DFT results

## Mn2RuGe (Ama2)
GGA-PBEsol results
remark: doubtful
lattice constant a: 4.100 Å
lattice constant b: 8.341 Å
lattice constant c: 5.796 Å
density: 9.502 g/cm³
mean distance to the nearest neighbour: 2.457 Å
shortest distance between two atoms: 2.437 Å

## Fe3Sn (Fm-3m), neutral Fe vacancy (VFe) (next to 4 Fe and 4 Sn), supercell of 32 atoms
revTPSS results
density of states within about 0.4 eV of the Fermi level: 0.836 states/eV per atom
spin polarisation near the Fermi level: -45.37 %
net spin moment of the cell: 50.73 μB
largest spin moment on one atom: 2.576 μB

## Cu6BrCl5 (P31m)
GGA-PBE results
mean electron effective mass: 0.21 electron masses

## TiSn2SiO8 (P3m1)
r²SCAN results
volume: 24.3 Å³ per atom

## (11-20) ilmenite NaBiO3 surface (R-3), t_film = 5.6 Å
r²SCAN results
surface energy: 0.82 J/m²

## RbLaS2 (R-3m), neutral Rb vacancy (VRb), supercell of 28 atoms
GGA-PBEsol results
remark: doubtful: the moment doesn't fit the electron count, so bands are partly filled on this k-mesh
calculated widest gap near the Fermi level: 2.659 eV
calculated gap between filled and empty levels: 0.000 eV
experiment: RbLaS2 (R-3m): band gap = 3.84 eV (doped, band edge in photoluminescence excitation)

## WMoSSe3 (Cm), sheet, 1 layer
HSE06@PBE results
remark: doubtful
electron affinity: 3.31 eV

## Mg3HgZn4S8 (R3m)
optB88-vdW results
remark: doubtful: it includes the strain energy of another functional's geometry
formation energy: -1.08 eV per atom

## YHg (Pm-3m), neutral interstitial O atom (O_i), in the yttrium-rich limit, using a cell of 32 atoms
r²SCAN results
formation energy: -3.96 eV

## (110) zinc-blende GaP surface, t_film = 3.8 Å
RPBE results
surface energy: 0.46 J/m²
experiment: surface energy = 1.5 J/m² (single crystal, (110) face, indentation bend fracture)

## InAlO3 (R3c), Ge substituting for In (GeIn), 1 in every 8 substituted
PW91 results
remark: doubtful: it includes the strain energy of another functional's geometry
substitution energy: 1.68 eV

## (110) B3 AlSb surface, t_film = 13.1 Å
RPBE+D3 results
electron affinity: 3.87 eV
experiment: electron affinity = 3.65 eV (single crystal, (110) face, photoelectric threshold minus gap)

## Ti2SnO6 (C222)
SevenNet-0 (machine-learned potential) results
volume: 21.4 Å³ per atom

## KLaTiO4 (P4/nmm)
GGA-PBEsol results
volume: 14.0 Å³ per atom
experiment: volume = 14.20 Å³/atom (298 K, diffraction)

## CoIrPdNi5Si8 (Pm)
MACE-MPA-0 (machine-learned potential) results
bulk modulus: 164 GPa

## (100) MnVO4 surface (Cmmm), t_film = 6.3 Å
GGA-PBEsol results
surface energy: 0.64 J/m²

## (001) Fe surface (Fm-3m), t_film = 10.3 Å
GGA-PBEsol results
remark: doubtful
work function: 5.07 eV
experiment: Fe (Im-3m): work function = 4.67 eV ((001) face)

## Sb4Se3Te3 (P-1), Bi substituting for Se (BiSe) (3-fold site), 1 in every 9 substituted
PBEsol+D3(BJ) results
remark: doubtful: it includes the strain energy of another functional's geometry
substitution energy: 0.61 eV

## (010) Ta4VC5 surface (Immm), t_film = 4.4 Å
GGA-PBEsol results
mean distance to the nearest neighbour: 2.111 Å
distance between the film's outermost nuclei: 2.508 Å
shortest distance between two atoms: 2.066 Å

## α-SnO, free-standing 2D crystal, 3L
revPBE+D3 results
ionization potential: 4.00 eV
experiment: SnO (P4/nmm): ionisation energy = 4.65 eV (film, p-type, measured in air, photoelectron spectroscopy in air)

## Sn2PbMg3Se6 (C2/m)
PET-OMat-S (machine-learned potential) results
formation energy: -0.82 eV per atom

## WMo2S6 (Cm), free-standing 2D crystal, 2L
PBE+D3(BJ) results
cleavage energy: 0.56 J/m²

## Mg3Cd3Te5S (P31m)
GGA-PBE results
volume: 33.2 Å³ per atom

## SnGeS2 (P21/m), sheet, 1 layer
rev-vdW-DF2 results
remark: doubtful
cleavage energy: 0.50 J/m²

## SiH (P-3m1), free-standing 2D crystal, 2L
r2SCAN+D3(BJ) results
electron affinity: 2.92 eV

## GeBi2Te4 (R-3m), sheet, 1 layer
vdW-DF-cx results
cleavage energy: 0.38 J/m²

## Ga2Al3As4Sb (Cm), Zn substituting for Ga (ZnGa) (next to 1 As and 3 Sb), 1 in every 6 substituted
PBE+D3(BJ) results
calculated gap between filled and empty levels: 0.000 eV

## BiSb3Se2Te4 (R3m)
PET-MAD-S 1.6+D3(BJ) (machine-learned potential) results
elastic constant C44: 21.94 GPa
Poisson's ratio (Hill average): 0.265

## L12 AgPt3 (Pm-3m)
SevenNet-l3i5 (machine-learned potential) results
bulk modulus: 196 GPa

## Li7AgAuN3 (R3m)
GGA-PBE results
remark: doubtful
mean electronic relative permittivity: 8.283

## AgCd2CCl (Pm), neutral Cd vacancy, 30-atom cell, from the pure elements
GGA-PBE results
formation energy: 1.41 eV

## (001) tetragonal WSi2 surface, t_film = 7.9 Å
GGA-PBE results
mean distance to the nearest neighbour: 2.564 Å
distance between the film's outermost nuclei: 6.404 Å
shortest distance between two atoms: 2.563 Å